{"compound": "monoclinic Cd3ZnS4", "space_group": "Cc, no. 9", "system": "neutral V_{S} defect (site 2 of 4), 32-atom cell", "method": "HISS", "calculated largest spacing between adjacent energy levels near the Fermi level [eV]": 2.790, "calculated ε(lowest unoccupied) − ε(highest occupied) [eV]": 2.790}
{"compound": "Sr3SiO5", "space_group": "I4/mcm", "system": "K substituting for Sr (8-fold site), 1 in 12", "method": "HSE06 hybrid DFT", "calculated largest spacing between adjacent energy levels near the Fermi level [eV]": 5.029, "calculated ε(lowest unoccupied) − ε(highest occupied) [eV]": 0.064, "total spin moment per cell [μB]": 1, "largest local spin magnetic moment μ_spin [μB]": 0.472}
{"compound": "orthorhombic In4ClI3", "space_group": "Cmmm, no. 65", "system": "Cd_{In} defect (next to 1 Cl and 5 I), 1 in 16", "method": "HSE06 hybrid DFT", "remark": "doubtful: the cells may differ in a second way, such as a distortion that only some of them made, so their differences needn't come from the stated change", "calculated largest spacing between adjacent energy levels near the Fermi level [eV]": 0.695, "calculated ε(lowest unoccupied) − ε(highest occupied) [eV]": 0.695}
{"compound": "trigonal HfTi3Si2C6", "space_group": "P3m1, no. 156", "system": "Zr_{Hf} defect, 1 in 4", "method": "DD-RSH-CAM", "calculated largest spacing between adjacent energy levels near the Fermi level [eV]": 1.433, "calculated ε(lowest unoccupied) − ε(highest occupied) [eV]": 1.433}
{"compound": "tetragonal Ag2HgO4", "space_group": "I4_1/a, no. 88", "system": "neutral V_{O} defect, 28-atom cell", "method": "HSE06 hybrid DFT", "calculated largest spacing between adjacent energy levels near the Fermi level [eV]": 0.527, "calculated ε(lowest unoccupied) − ε(highest occupied) [eV]": 0.527}
{"compound": "orthorhombic SrSnO3", "space_group": "Pnma, no. 62", "system": "K_{Sr} defect, 1 in 8", "method": "vdW-DF3-opt1", "calculated largest spacing between adjacent energy levels near the Fermi level [eV]": 1.839, "calculated ε(lowest unoccupied) − ε(highest occupied) [eV]": 0.000, "experiment": "SrSnO3 (Pnma): optical gap 3.88 eV (298 K, direct allowed transition, undoped, UV-visible absorption)"}
{"compound": "monoclinic Ge7S2Se2Te3", "space_group": "Cm, no. 8", "system": "neutral Se_{S} defect (site 1 of 2), 56-atom cell", "method": "HSE06 hybrid DFT", "calculated largest spacing between adjacent energy levels near the Fermi level [eV]": 0.600, "calculated ε(lowest unoccupied) − ε(highest occupied) [eV]": 0.600}
{"compound": "hexagonal BaZnCO3F2", "space_group": "P6_3/m, no. 176", "method": "HSE06 hybrid DFT", "calculated largest spacing between adjacent energy levels near the Fermi level [eV]": 7.139, "calculated ε(lowest unoccupied) − ε(highest occupied) [eV]": 7.139}
{"compound": "tetragonal HgIn2S4", "space_group": "I4_1/amd, no. 141", "system": "neutral V_{In} defect, 28-atom cell", "method": "r²SCAN-L", "calculated largest spacing between adjacent energy levels near the Fermi level [eV]": 0.371, "calculated ε(lowest unoccupied) − ε(highest occupied) [eV]": 0.000, "experiment": "undoped HgIn2S4 (spinel, Fd-3m): band gap 2.0 eV"}
{"compound": "scheelite-type ScVO4", "space_group": "I4_1/a, no. 88", "method": "TASK", "calculated largest spacing between adjacent energy levels near the Fermi level [eV]": 3.111, "calculated ε(lowest unoccupied) − ε(highest occupied) [eV]": 3.111, "experiment": "ScVO4 (I41/amd): optical gap 3.49 eV (77 K, lowest band of the luminescence excitation spectrum)"}
{"compound": "trigonal SrCu2Se2", "space_group": "P-3m1, no. 164", "system": "neutral V_{Sr} defect, 45-atom cell", "method": "r²SCAN+SOC", "calculated largest spacing between adjacent energy levels near the Fermi level [eV]": 1.006, "calculated ε(lowest unoccupied) − ε(highest occupied) [eV]": 0.000}
{"compound": "orthorhombic BaSi2", "space_group": "Pnma", "system": "Cs substituting for Ba (11-fold site), 12.5% Cs", "method": "r2SCAN meta-GGA", "calculated largest spacing between adjacent energy levels near the Fermi level [eV]": 1.106, "calculated ε(lowest unoccupied) − ε(highest occupied) [eV]": 0.000, "experiment": "undoped BaSi2 (orthorhombic, BaSi2 type, Pnma): band gap 1.3 eV (300 K, indirect; one of two listed values)"}
{"compound": "tetragonal Cs2OsO2F4", "space_group": "I4/mmm, no. 139", "system": "S_{O} defect, 1 in 8", "method": "HSE06 hybrid DFT", "calculated largest spacing between adjacent energy levels near the Fermi level [eV]": 2.533, "calculated ε(lowest unoccupied) − ε(highest occupied) [eV]": 2.533}
{"compound": "HfSnS4", "system": "two-dimensional (2D) nanosheet", "method": "DFT-LDA", "calculated largest spacing between adjacent energy levels near the Fermi level [eV]": 0.963, "calculated ε(lowest unoccupied) − ε(highest occupied) [eV]": 0.963}
{"compound": "trigonal Zn3Se2Te", "space_group": "P3m1, no. 156", "system": "neutral Se_{Te} defect, 24-atom cell", "method": "DD-r²SCANH", "calculated largest spacing between adjacent energy levels near the Fermi level [eV]": 1.810, "calculated ε(lowest unoccupied) − ε(highest occupied) [eV]": 1.810}
{"compound": "stannite Cu2ZnGeS4", "system": "Ca_{Cu} defect, 1 in 10", "method": "DFT (PBEsol)", "calculated largest spacing between adjacent energy levels near the Fermi level [eV]": 0.245, "calculated ε(lowest unoccupied) − ε(highest occupied) [eV]": 0.000, "experiment": "undoped Cu2ZnGeS4 (stannite, I-42m): band gap 2.25 eV (300 K, direct)"}
{"compound": "chalcopyrite MgSiAs2", "space_group": "I-42d, no. 122", "system": "Pd_{Mg} defect, 1 in 16", "method": "HSE06 hybrid DFT", "remark": "doubtful", "calculated largest spacing between adjacent energy levels near the Fermi level [eV]": 1.064, "experiment": "undoped MgSiAs2 (I-42d): band gap 1.83 eV"}
{"compound": "tetragonal KCaAs", "space_group": "P4/nmm, no. 129", "system": "neutral V_{K} defect, 24-atom cell", "method": "DD-r²SCANH", "calculated largest spacing between adjacent energy levels near the Fermi level [eV]": 1.592, "calculated ε(lowest unoccupied) − ε(highest occupied) [eV]": 0.810, "total spin moment per cell [μB]": 1, "largest local spin magnetic moment μ_spin [μB]": 0.304}
{"compound": "monoclinic Hg3ZrSe2Br6", "space_group": "P2_1/c, no. 14", "system": "Al_{Hg} defect (site 1 of 2), 16.7% Al", "method": "HSE06 hybrid DFT", "calculated largest spacing between adjacent energy levels near the Fermi level [eV]": 1.917, "calculated ε(lowest unoccupied) − ε(highest occupied) [eV]": 0.926, "total spin moment per cell [μB]": 1, "largest local spin magnetic moment μ_spin [μB]": 0.659}
{"compound": "monoclinic ScAgP2O7", "space_group": "C2, no. 5", "system": "neutral V_{O} defect (site 3 of 4), 33-atom cell", "method": "HSE06 hybrid DFT", "calculated largest spacing between adjacent energy levels near the Fermi level [eV]": 4.816, "calculated ε(lowest unoccupied) − ε(highest occupied) [eV]": 4.816}
{"compound": "cubic Li3TaO4", "space_group": "I-43m, no. 217", "system": "neutral V_{O} defect (next to 3 Li and 3 Ta), 32-atom cell", "method": "LAK", "calculated largest spacing between adjacent energy levels near the Fermi level [eV]": 2.355, "calculated ε(lowest unoccupied) − ε(highest occupied) [eV]": 2.257, "experiment": "undoped Li3TaO4 (alloy, Fm-3m): band gap 4.65 eV"}
{"compound": "orthorhombic In7NP6", "space_group": "Imm2, no. 44", "system": "neutral P_{In} defect (site 4 of 4), 28-atom cell", "method": "LAK", "calculated largest spacing between adjacent energy levels near the Fermi level [eV]": 0.602, "calculated ε(lowest unoccupied) − ε(highest occupied) [eV]": 0.602}
{"compound": "tetragonal Ga4GeSb2Se", "space_group": "I-42m, no. 121", "system": "S_{Sb} defect, 1 in 10", "method": "HSE06 hybrid DFT", "remark": "doubtful: the k-mesh, or the interpolation on it, may be too coarse", "calculated largest spacing between adjacent energy levels near the Fermi level [eV]": 0.605}
{"compound": "triclinic Mg3Ti5BiO15", "space_group": "P1, no. 1", "system": "far pair", "method": "DFT (PBEsol)", "remark": "doubtful", "calculated largest spacing between adjacent energy levels near the Fermi level [eV]": 1.012}
{"compound": "H3Sn2PCO3Cl2", "space_group": "P-1", "system": "Si substituting for P, 1 in 4", "method": "optB88-vdW", "calculated largest spacing between adjacent energy levels near the Fermi level [eV]": 2.695, "calculated ε(lowest unoccupied) − ε(highest occupied) [eV]": 0.365}
{"compound": "Ga4Te2SeS", "system": "two-dimensional (2D) nanosheet", "method": "HSEsol", "calculated largest spacing between adjacent energy levels near the Fermi level [eV]": 2.232, "calculated ε(lowest unoccupied) − ε(highest occupied) [eV]": 2.232}
{"compound": "monoclinic Cs2Pb2STe2", "space_group": "C2/m, no. 12", "system": "neutral Pb_{S} defect, 28-atom cell", "method": "HSE06 hybrid DFT", "calculated largest spacing between adjacent energy levels near the Fermi level [eV]": 0.716, "calculated ε(lowest unoccupied) − ε(highest occupied) [eV]": 0.716, "total spin moment per cell [μB]": 2, "largest local spin magnetic moment μ_spin [μB]": 0.714}
{"compound": "orthorhombic In3GaAs4", "space_group": "Amm2, no. 38", "system": "Al_{Ga} defect, 1 in 4", "method": "HSE06 hybrid DFT", "calculated largest spacing between adjacent energy levels near the Fermi level [eV]": 0.594, "calculated ε(lowest unoccupied) − ε(highest occupied) [eV]": 0.594, "experiment": "undoped In0.75Ga0.25As (alloy, F-43m): band gap 0.57 eV (12 K, band-to-band photoluminescence peak)"}
{"compound": "ilmenite-type CuVO3", "space_group": "R-3, no. 148", "system": "Ir_{V} defect, 1 in 8", "method": "HSE06 hybrid DFT", "calculated largest spacing between adjacent energy levels near the Fermi level [eV]": 0.908, "calculated ε(lowest unoccupied) − ε(highest occupied) [eV]": 0.000}
{"compound": "orthorhombic ScIn2AlN4", "space_group": "Amm2, no. 38", "method": "HSE06 hybrid DFT", "calculated largest spacing between adjacent energy levels near the Fermi level [eV]": 2.341, "calculated ε(lowest unoccupied) − ε(highest occupied) [eV]": 2.341}
{"compound": "elpasolite Cs2NaTbCl6", "system": "Br_{Cl} defect, 1 in 18", "method": "HSEsol", "remark": "doubtful", "calculated largest spacing between adjacent energy levels near the Fermi level [eV]": 5.922, "experiment": "Cs2NaTbCl6 (Fm-3m): optical gap 5.08 eV (nanostructure, UV-vis absorption)"}
{"compound": "wurtzite CdSe", "space_group": "P63mc", "system": "Zn substituting for Cd, 12.5% Zn", "method": "HSE06 hybrid DFT", "calculated largest spacing between adjacent energy levels near the Fermi level [eV]": 1.586, "calculated ε(lowest unoccupied) − ε(highest occupied) [eV]": 1.586, "experiment": "undoped CdSe (wurtzite, P63mc): band gap 1.73 eV (at Γ)"}